Simulation summary

GGA-PBEsol predicts that Ti₃Zn [Pm3̄m, No. 221] has a density of states at the Fermi level of 0.957 states/eV per atom, an average Fermi velocity of 1.992 10⁵ m/s, a modulus of rigidity (Hill average) of 58.43 GPa, a VRH-averaged elastic modulus E of 150.9 GPa, an elastic stiffness c11 of 181.8 GPa and an elastic stiffness c12 of 89.75 GPa.
GGA-PBEsol gives WMoB₄ [P3̄m1, No. 164] ((0001) plane strained biaxially by -1.2%) a relative change in the (0001) interplanar spacing of 0.596 %.
GW (G0W0@PBEsol) predicts that InGaN₂ [Cm, No. 8] has a computed minimum vertical band gap of 1.102 eV. As measured, In0.5Ga0.5N (alloy, wurtzite, P63mc) has a band gap of 1.75 eV (film, 295 K, optical absorption).
MACE-MPA-0+D3(BJ) (machine-learned potential) predicts that BaBrI [F4̄3m, No. 216] (at a pressure of 4 GPa) has a mean atomic volume of 38 Å3/atom.
GGA-PBEsol predicts that CoNiSi4 [R-3m] (-0.75% uniaxial strain along [0001]) has a mean atomic volume of 13 Å3/atom.
GGA-PBEsol gives TaMoN2 [P-6] (+3% uniaxial strain along [11-20]) a DOS near E_F (about ±0.4 eV) of 0.451 states/eV per atom, a strain energy E_s of 8.712 meV/atom and a tension-positive uniaxial stress of 8.616 GPa.
GGA-PBE gives HfGe₃O₈ [Immm, No. 71] a mass density of 6.844 g/cm³, an average nearest-neighbour interatomic distance of 1.929 Å, a lattice parameter a of 6.018 Å, a b lattice parameter of 6.429 Å, a c of 6.577 Å and an average Ge-site bond length (6 nearest neighbors) of 1.943 Å.
PBE+U predicts that K₂Co₃ZrF₁₂ [R3̄m, No. 166] has a total magnetic moment per atom of 0.2 μB/atom.
LDA gives Cs₂PbClF₆ [Fm3̄m, No. 225] a formation energy of -2.2 eV/atom.
BLYP predicts that Rh has a DOS near E_F (about ±0.2 eV) of 1.539 states/eV per atom and an average Fermi velocity of 5.366 10⁵ m/s.
GGA-PBE predicts that InPt [Pm3̄m, No. 221] has a DOS near E_F (about ±0.2 eV) of 0.366 states/eV per atom and an average Fermi velocity of 9.958 10⁵ m/s.
HSE06 gives a 2D sheet of GeSnSe₄ a computed minimum vertical band gap of 1.013 eV.
LDA gives Pb₃AsPO₈ [R3m, No. 160] a lattice parameter a of 5.487 Å, a c of 20.02 Å, a mass density of 8.163 g/cm³, an average nearest-neighbour interatomic distance of 1.804 Å, a distance from oxygen to the closest atom in its first coordination shell of 1.542 Å and a maximum distance from O to its first-shell neighbors of 1.704 Å.
LDA gives Pd3Ni4 [R3m] (spins ferromagnetic) (remark: doubtful: it includes the strain energy of another functional's geometry) a formation energy of 0.1 eV/atom.
GGA-PBEsol gives InGaAlP₃ [P3m1, No. 156] ((0001) plane strained biaxially by +3%) a lowest zone-center optical phonon frequency (negative if imaginary) of 59.36 cm^-1.
GGA-PBEsol gives Ca₂Sc₂CAs₂ [P6̄m2, No. 187] (+3.6% strain along [0001], no Poisson relaxation) a lowest zone-center optical phonon frequency (negative if imaginary) of 73.73 cm^-1.
PBE+D3(BJ) predicts that Pt₃TeSe₅ [P3m1, No. 156] has a DOS near E_F (about ±0.2 eV) of 0.284 states/eV per atom.
rev-vdW-DF2 gives ZrSnSSe₃ [P3m1, No. 156] ((0001) plane strained biaxially by +1.2%) a computed band gap of 0.4 eV.
BLYP predicts that GaAlP₂ [P3m1, No. 156] (uniaxial strain ∥ [0001]: -1.6%) has a mean atomic volume of 22 Å3/atom.
r²SCAN gives ZnGeTi₂O₆ [R3, No. 146] ((0001) plane strained biaxially by -1%) a relative change in the (0001) interplanar spacing of 1.976 %.
r²SCAN gives Ta₂NbVO₁₀ [Pm, No. 6] (+3% strain along [100], no Poisson relaxation) a computed band gap of 1.8 eV.
GGA-PBE gives Sn₄Hf₃GeN₈ [Pm, No. 6] ((100) plane strained biaxially by +1%) a hole effective mass m_h* harmonically averaged over directions of 0.624 m0.
revPBE gives Hf₃ZrO₈ [P1̄, No. 2] an electron effective mass m* of 0.95 m0.
EAM (force field) gives Ti3MoAl8 [Imm2] (+1.5% biaxial strain in the (001) plane) a strain energy E_s of 0.938 meV/atom and an average of the two in-plane principal stresses (tension taken as positive) of 0.504 GPa.